Simulation summary

DFT-LDA predicts that monoclinic GeO₂ in Cc (remark: doubtful) has a hole eff. mass (directional harmonic avg.) of 4.973 m₀. vdW-DF-C09 predicts that 1T-TiSe₂ (remark: without LO-TO splitting) has an ω_max(Γ) of 308 1/cm. DFT (PBEsol) predicts that cubic ZrO₂ in Fm-3m (remark: doubtful) has a bulk modulus B of 254 GPa. Measurements on ZrO2 (cubic, Fm-3m) find a bulk modulus of 239 GPa (film, nanostructure, nanocrystalline, 5-10 nm grains, stabilizer-free, derived from indentation, nanoindentation). AM05 predicts that tetragonal CaSrSn₂O₆ in P4/mmm (remark: doubtful: it includes the strain energy of another functional's geometry) has a heat of formation of -2.10 eV atom⁻¹. DFT (PBE) predicts that tetragonal Fe₂CoNi in P4/mmm ((001) biaxial strain, ε = +1%) (remark: doubtful) has a unit-cell edge length c of 5.429 angstrom. MACE-MPA-0 (machine-learned potential) gives Ru2NiCu3 in P-3m1 (remark: without LO-TO splitting) an ω_max(Γ) of 234 1/cm. DFT (PBEsol) predicts that cubic Ag₃Sn in Fm-3m has a cell volume per atom of 18.3 Å³/atom. Experimentally, Ag3Sn (Pmmn) has a volume of 18.49 Å³/atom (diffraction). DFT-LDA gives trigonal Sn₃C₂Ge in P3m1 (at a pressure of 2 GPa) a DOS near EF (about ±0.2 eV) of 0.248 states/eV per atom.